LiNb3O8 (Cm), at p = 4 GPa | r²SCAN | atomic volume 13 Å3/atom [experiment: LiNb3O8 (P21/c) at ambient pressure: volume 11.40 Å³/atom (diffraction)]
TiPt2Se6 (P-3m1), at p = 4 GPa | r²SCAN | theoretical band-gap energy 0.0 eV
Zr2SnGeO8 (Cmmm) | rSCAN | atomic volume 12 Å3/atom
CaNiSn2Ge (I4mm) | PBEsol | C33 112.7 GPa | C44 26.36 GPa | ħω_p (directional average) 4.059 eV | ħω_p,ab 4.175 eV | ωp ∥ c 3.818 eV | ρ × λ (directional average) 21.14 10⁻¹⁶ Ω m²